Simulation summary

[PBEsol on HSE06 bands with spin–orbit coupling] tetragonal PbTiO₃, +0.75% axial strain in the [110] direction: hole mobility at 300 K averaged over x, y and z = 64.85 cm2/V·s, μp (∥ stress, 300 K) = 80.89 cm2/V·s, average hole mobility perpendicular to the stress at 300 K = 56.84 cm2/V·s
[PBEsol on HSE06 bands with spin–orbit coupling] α-SnS (remark: doubtful): hole mobility at 300 K averaged over x, y and z = 36.77 cm2/V·s, hole mobility perpendicular to the strained plane at 300 K = 51.69 cm2/V·s [experiment: hole mobility 90 cm²/(V s) (orthorhombic, distorted NaCl, 300 K)]
[PBEsol on HSE06 bands with spin–orbit coupling] BaS₂ (space group I4/mcm, #140): hole mobility at 300 K averaged over x, y and z = 26.53 cm2/V·s, in-plane (ab) hole mobility at 300 K = 35.03 cm2/V·s, μh (∥ c, 300 K) = 9.534 cm2/V·s
[PBEsol on HSE06 bands with spin–orbit coupling] 2H-WSe2 (space group P63/mmc), at 3 GPa: hole mobility at 300 K averaged over x, y and z = 630.6 cm2/V·s, in-plane (ab) hole mobility at 300 K = 759.4 cm2/V·s, μh (∥ c, 300 K) = 373.0 cm2/V·s [experiment: WSe2 (P63/mmc): hole mobility 80 cm²/(V s) (1e+16 carriers per cm³, 295 K, Hall mobility, Hall coefficient and conductivity), hole mobility 178 cm²/(V s) (4.3e+16 carriers per cm³, in the basal plane, 295 K, Hall mobility, van der Pauw Hall effect); WSe2 (P63/mmc) at ambient pressure: hole mobility 80 cm²/(V s)]
[PBEsol on HSE06 bands with spin–orbit coupling] chalcopyrite ZnSiP₂ (remark: doubtful): hole mobility at 300 K averaged over x, y and z = 369.6 cm2/V·s, in-plane (ab) hole mobility at 300 K = 339.2 cm2/V·s, μh (∥ c, 300 K) = 430.4 cm2/V·s, in-plane averaged hole mobility μh (strained plane, T = 300 K) = 384.8 cm2/V·s, hole mobility perpendicular to the strained plane at 300 K = 339.2 cm2/V·s [experiment: hole mobility 25 cm²/(V s) (295 K)]
[PBEsol on HSE06 bands with spin–orbit coupling] InGa₂AlP₄ (space group P4̄m2, #115) (remark: doubtful): hole mobility at 300 K averaged over x, y and z = 192.8 cm2/V·s, in-plane (ab) hole mobility at 300 K = 204.6 cm2/V·s, μh (∥ c, 300 K) = 169.2 cm2/V·s, in-plane averaged hole mobility μh (strained plane, T = 300 K) = 204.6 cm2/V·s, hole mobility perpendicular to the strained plane at 300 K = 169.2 cm2/V·s
[PBEsol on HSE06 bands with spin–orbit coupling] TiPtSi (space group F-43m), +3% biaxial strain in the (110) plane (remark: doubtful: the result may have an error that comes from the set-up or the analysis): hole mobility at 300 K averaged over x, y and z = 139.6 cm2/V·s, in-plane averaged hole mobility μh (strained plane, T = 300 K) = 85.98 cm2/V·s
[PBEsol on HSE06 bands with spin–orbit coupling] wurtzite Si₀.₅Ge₀.₅, at 1.5 gigapascals (remark: doubtful: the k-mesh, or the interpolation on it, may be too coarse): hole mobility at 300 K averaged over x, y and z = 5840 cm2/V·s, in-plane (ab) hole mobility at 300 K = 7534 cm2/V·s, μh (∥ c, 300 K) = 2454 cm2/V·s
[PBEsol on HSE06 bands with spin–orbit coupling] ZrIrSb (space group F4̄3m, #216), -3.6% (001) biaxial strain: hole mobility at 300 K averaged over x, y and z = 375.7 cm2/V·s, in-plane averaged hole mobility μh (strained plane, T = 300 K) = 385.8 cm2/V·s, hole mobility perpendicular to the strained plane at 300 K = 355.7 cm2/V·s
[PBEsol on HSE06 bands with spin–orbit coupling] ordered Ga₀.₂₅Al₀.₇₅N (space group P4̄3m, #215), -0.75% (111) biaxial strain (remark: doubtful): hole mobility at 300 K averaged over x, y and z = 35.81 cm2/V·s, hole mobility perpendicular to the strained plane at 300 K = 13.97 cm2/V·s
[PBEsol on HSE06 bands with spin–orbit coupling] YGaN₂ (space group P4̄m2, #115), -0.5% axial strain in the [100] direction: hole mobility at 300 K averaged over x, y and z = 43.83 cm2/V·s, μp (∥ stress, 300 K) = 31.67 cm2/V·s, average hole mobility perpendicular to the stress at 300 K = 49.90 cm2/V·s
[PBEsol on HSE06 bands with spin–orbit coupling] SiP (space group R3m), at 2 GPa (remark: doubtful): hole mobility at 300 K averaged over x, y and z = 483.6 cm2/V·s, μh (∥ c, 300 K) = 964.2 cm2/V·s
[PBEsol on HSE06 bands with spin–orbit coupling] Ga3AlN4 (space group P-43m), +0.8% uniaxial strain along [001] (remark: doubtful): hole mobility at 300 K averaged over x, y and z = 59.08 cm2/V·s, μp (∥ stress, 300 K) = 54.43 cm2/V·s, average hole mobility perpendicular to the stress at 300 K = 61.41 cm2/V·s
[PBEsol on HSE06 bands with spin–orbit coupling] Ti₂Pt₂GeSi (space group P4̄m2, #115), +1.2% (001) biaxial strain (remark: doubtful: the result may have an error that comes from the set-up or the analysis): hole mobility at 300 K averaged over x, y and z = 98.01 cm2/V·s, in-plane averaged hole mobility μh (strained plane, T = 300 K) = 92.69 cm2/V·s, hole mobility perpendicular to the strained plane at 300 K = 108.7 cm2/V·s
[PBEsol on HSE06 bands with spin–orbit coupling] TiAuIn (space group F4̄3m, #216) (remark: doubtful): hole mobility at 300 K averaged over x, y and z = 51.51 cm2/V·s
[PBEsol on HSE06 bands with spin–orbit coupling] marcasite-type OsP2 (space group Pnnm): hole mobility at 300 K averaged over x, y and z = 54.13 cm2/V·s
[PBEsol on HSE06 bands with spin–orbit coupling] TiSiC₂ (space group R3m, #160), +1% axial strain in the [0001] direction: hole mobility at 300 K averaged over x, y and z = 44.84 cm2/V·s, μp (∥ stress, 300 K) = 51.35 cm2/V·s, average hole mobility perpendicular to the stress at 300 K = 41.58 cm2/V·s
[PBEsol on HSE06 bands with spin–orbit coupling] zincblende InN, -1% axial strain in the [110] direction (remark: doubtful): hole mobility at 300 K averaged over x, y and z = 129.8 cm2/V·s, μp (∥ stress, 300 K) = 225.6 cm2/V·s, average hole mobility perpendicular to the stress at 300 K = 81.88 cm2/V·s [experiment: unstrained InN (wurtzite, P63mc): hole mobility 30 cm²/(V s) (300 K)]
[PBEsol on HSE06 bands with spin–orbit coupling] CsKMg₂Sb₂ (space group P4mm, #99): hole mobility at 300 K averaged over x, y and z = 49.81 cm2/V·s, in-plane (ab) hole mobility at 300 K = 69.05 cm2/V·s, μh (∥ c, 300 K) = 11.33 cm2/V·s
[PBEsol on HSE06 bands with spin–orbit coupling] ZrTiPt₂Si₂ (space group P4̄m2, #115), -1.5% (001) biaxial strain: hole mobility at 300 K averaged over x, y and z = 138.1 cm2/V·s, in-plane averaged hole mobility μh (strained plane, T = 300 K) = 150.0 cm2/V·s, hole mobility perpendicular to the strained plane at 300 K = 114.3 cm2/V·s
[PBEsol on HSE06 bands with spin–orbit coupling] chalcopyrite Ga₀.₅Al₀.₅P (remark: doubtful): hole mobility at 300 K averaged over x, y and z = 151.1 cm2/V·s, in-plane (ab) hole mobility at 300 K = 150.8 cm2/V·s, μh (∥ c, 300 K) = 151.8 cm2/V·s
[PBEsol on HSE06 bands with spin–orbit coupling] ordered AlP₀.₅As₀.₅ (space group R3m, #160), +1.5% (0001) biaxial strain (remark: doubtful): hole mobility at 300 K averaged over x, y and z = 160.6 cm2/V·s, in-plane averaged hole mobility μh (strained plane, T = 300 K) = 136.9 cm2/V·s, hole mobility perpendicular to the strained plane at 300 K = 208.2 cm2/V·s
[PBEsol on HSE06 bands with spin–orbit coupling] Al2BP3 (space group I-4m2), +6.75% shear strain between [110] and [001]: hole mobility at 300 K averaged over x, y and z = 378.4 cm2/V·s